Calculated properties

According to PBE+D3(BJ), a two-dimensional (2D) nanosheet of BiSbTe3 (R3m) (2-layer) (remark: doubtful) has an electron affinity of 4.39 eV.
At the DFT (PBEsol) level, a (0001) film of Ge3N4 (about 8 Å thick) shows an electron affinity of 5.30 eV.
At the DFT (r2SCAN) level, the (010) face of polar orthorhombic zirconium oxide (thickness t = 10.1 Å) shows an electron affinity of 3.50 eV. In experiments on ZrO2 (phase not stated), the electron affinity is 2.5 eV.
At the DFT (PBEsol) level, the (001) face of open-framework elemental silicon (Si24) (slab thickness 19.0 Å, H-passivated) shows an electron affinity of 3.92 eV.
According to PBEsol+D3(BJ), a two-dimensional (2D) nanosheet of germanium(IV) sulfide has an electron affinity of 3.89 eV.
According to DFT (PBEsol), the (100) surface of Ga2PAs (Pmn21) (5.9 Å film) has an electron affinity of 4.96 eV.
At the WC level, the (010) surface of HfTiO4 (P21/m) (5.5 Å film) shows an electron affinity of 3.67 eV.
According to DFT (LDA), the (0001) surface of trigonal Te (P3121) (5.9 Å film) has an electron affinity of 5.06 eV. Measurements on Te (P3121) find an electron affinity of 4.6 eV.
According to HSEsol, a sheet of scacchite (MnCl2) (R-3m) (1 layer) (remark: not the ground state) has an electron affinity of 3.28 eV.
According to PBE+D3(BJ), the (100) face of AlGa2As3 (Imm2) (thickness t = 6.0 Å) has an electron affinity of 4.78 eV.
According to DFT (PBE), the (100) face of monoclinic gallia (thickness t = 18.2 Å) has an electron affinity of 5.00 eV. In the lab, the (100) surface of Ga2O3 (C2/m) shows an electron affinity of 4 eV (single crystal, (100) face, photoemission spectroscopy).
According to DFT (PBE), the (110) face of rock-salt barium sulphide (thickness t = 6.7 Å) has an electron affinity of 2.21 eV. In the lab, BaS (cubic, Fm-3m) shows an electron affinity of 0.84 eV (800 K).
At the rVV10 level, a two-dimensional (2D) nanosheet of Mo2S3Se (Pm) (number of layers: 1) (remark: doubtful) shows an electron affinity of 4.57 eV.
At the DFT (PBEsol) level, the (010) face of tantalum(V) oxide (Cmmm) (thickness t = 13.0 Å) shows an electron affinity of 4.78 eV. Experimentally, Ta2O5 (phase not stated) has an electron affinity of 3.3 eV.
According to DFT (PBEsol), a sheet of alpha-SnSe (Pnma) (1 layer) has an electron affinity of 3.52 eV. In experiments on SnSe (orthorhombic (GeS-type, Pnma)), the electron affinity is 4.03 eV ((100) face, photoemission plus optical absorption).
According to revPBE+D3(BJ), the (010) face of Cd4SSe3 (Cm) (thickness t = 4.3 Å) has an electron affinity of 3.30 eV.
According to r2SCAN+D3(BJ), a two-dimensional (2D) nanosheet of WSSe (Cm) (3-layer) (remark: doubtful) has an electron affinity of 3.98 eV.
At the DFT (LDA) level, the (10-10) face of 2H-carborundum (slab thickness 8.0 Å, H-passivated) shows an electron affinity of 2.27 eV.
According to r2SCAN+D3(BJ), a sheet of MoSeTe (Pmn21) (1 layer) (remark: doubtful) has an electron affinity of 4.92 eV.
According to DFT (PBEsol), the (010) face of Al4PAs3 (Cm) (thickness t = 4.0 Å) has an electron affinity of 3.80 eV.
According to DFT (LDA), a two-dimensional (2D) nanosheet of tetradymite-type Sb2SeTe2 (2-layer) has an electron affinity of 4.69 eV.
At the PBE+D3(BJ) level, the (010) face of GeSi2N4 (P2_1/m) (thickness t = 5.9 Å) shows an electron affinity of 4.41 eV.
According to DFT (r2SCAN), the (001) face of rutile hafnium dioxide (thickness t = 6.4 Å) has an electron affinity of 1.90 eV. Experiment gives HfO2 (phase not stated) an electron affinity of 2.7 eV.
At the PBE+D3(BJ) level, a two-dimensional (2D) nanosheet of platinum(IV) sulfide (P-3m1) (4-layer) shows an electron affinity of 4.92 eV.